Task: estimate the AM05 result for the (112̄0) surface of Ga₄AlP₅ [#160] (slab thickness = 7.7 Å).
Answer: IP 5.36 eV

Task: estimate the r²SCAN result for GaB₃P₄ [#215].
Answer: electron band mass 0.26 m_e

Task: estimate the vdW-DF-cx result for a two-dimensional structure of InTe [#160] (3-layer-thick film).
Answer: cleavage energy E_cl 0.29 J/m^2

Q: What does GGA-PBE give for N substituting for O (site 2 of 4) in HfZr3O8 [P-4m2] (6.25% N)?
A: The total magnetization of the cell is 1 Bohr magnetons and the highest spin moment of any atom is 0.517 Bohr magnetons.

Task: estimate the PET-OMAD-S (machine-learned potential) result for Pb₅SSe₂Te₂ [#160].
Answer: enthalpy of formation -0.46 eV per atom

Task: estimate the WC result for TaReSi4 [C2/m].
Answer: theoretical band gap E_g 0.00 eV

Task: estimate the GGA-PBE result for Na₂TaNbO₆ [#146].
Answer: theoretical largest spacing between adjacent energy levels near the Fermi level 4.283 eV and theoretical HOMO-LUMO energy gap ΔE_HL 4.283 eV

Task: estimate the LDA result for MnFeCo₃Ni₃ [#99].
Answer: electronic density of states near the Fermi level (within about 0.4 eV) 1.372 states/eV per atom, spin polarization near the Fermi level -9.69 % and highest spin moment of any atom 2.603 Bohr magnetons

Q: What does LDA give for the (112̄0) surface of Cu₃Zn [#166] (slab thickness = 6.4 Å)?
A: The avg. NN distance r_NN is 2.430 Å, the film thickness (nucleus to nucleus) is 5.337 Å and the shortest interatomic distance is 2.374 Å.

Task: estimate the PET-OMat-S+D3(BJ) (machine-learned potential) result for SnSSe [#12].
Answer: atomic volume 24.3 A^3/atom

Q: What does LDA give for a two-dimensional structure of beta-PbO [#57] (2-layer-thick film)?
A: The m_h* (harmonic average over directions) is 1.838 m_e.

Q: What does GGA-PBEsol give for the (110) surface of TiN (slab thickness = 9.0 Å)?
A: The electronic density of states near the Fermi level (within about 0.2 eV) is 0.392 states/eV per atom.

Task: estimate the GGA-PBE result for Pt2Cu2Te3S [I4/mmm] (remark: doubtful: it includes the strain energy of another functional's geometry).
Answer: excess enthalpy over a mechanical mixture of P4/mmm PtCuTe₂ and P4/mmm PtCuS₂ 60.94 meV atom⁻¹

Q: What does GGA-PBEsol give for neutral V_Ga (site 2 of 5) in Ga₅PAs₄ [#8] (relative to the pure elements, supercell of 30 atoms) (remark: doubtful)?
A: The formation energy is 2.98 eV.

Q: What does PET-OMat-S (machine-learned potential) give for Mo₆AlPt [#200]?
A: The G_H is 88.82 GPa, the isotropic Young's modulus in the Voigt–Reuss–Hill (VRH) scheme is 234.7 GPa, the highest Gamma-point phonon wavenumber of the calculated cell is 333.2 cm⁻¹, the excess enthalpy over a mechanical mixture of Pm3̄n Mo₃Al and Pm3̄n Mo₃Pt is -36.24 meV atom⁻¹, the ν (Hill average) is 0.321 and the longitudinal wave velocity of the polycrystalline aggregate is 5.622 km s⁻¹.

Q: What does GGA-PBE give for the (001) surface of NiCr₂Te₄ [#12] (slab thickness = 17.9 Å)?
A: The work function φ is 4.61 eV.

Q: What does r²SCAN give for Sc₂MnAlC [#123]?
A: The atomic volume is 15.3 A^3/atom.

Task: estimate the GGA-PBE result for the (110) surface of cubic AlN [#216] (slab thickness = 9.3 Å).
Answer: IP 5.66 eV
When AlN (P63mc) is measured, the ionisation energy is 9.5 eV (air-exposed epitaxial film, unchanged after sputter and anneal, synchrotron ARUPS).

Q: What does rev-vdW-DF2 give for Si_Sb (site 2 of 4) in Sb₂SeTe₂ [#8] (x_Si = 25%)?
A: The unit-cell parameter a is 20.11 Å, the b is 4.109 Å, the c lattice constant is 7.127 Å, the average of the 6 shortest interatomic distances from the doping site is 2.832 Å and the atomic volume change ΔΩ/Ω_0 is -5.267 %.

Q: What does LDA give for neutral V_O (next to 2 Sn and 1 Zr) in ZrSn₂GeO₈ [#82] (relative to the pure elements, supercell of 24 atoms) (remark: doubtful: it includes the strain energy of another functional's geometry)?
A: The formation energy is 3.72 eV.

Task: estimate the PBE+D3(BJ) result for P_S (next to 2 Pt and 1 Ta) in TaPt₃S₂Se₆ [#6] (site fraction 1/6).
Answer: electronic density of states near the Fermi level (within about 0.4 eV) 0.250 states/eV per atom

Task: estimate the GGA-PBE result for Cr₃C₂ [#62].
Answer: electronic density of states near the Fermi level (within about 0.4 eV) 0.712 states/eV per atom

Q: What does LDA give for a two-dimensional structure of 3R-WS₂ (1L)?
A: The IP is 5.80 eV.
As measured, WS2 (R3m) has an ionisation energy of 5.74 eV (film, 1 layer).

Q: What does r²SCAN+D3(BJ)-ATM+SOC give for Cd_In (next to 2 As and 2 Sb) in In₂Ga₃AlSbAs₅ [#8] (site fraction 1/6) (remark: doubtful: it includes the strain energy of another functional's geometry)?
A: The substitutional energy is 0.28 eV.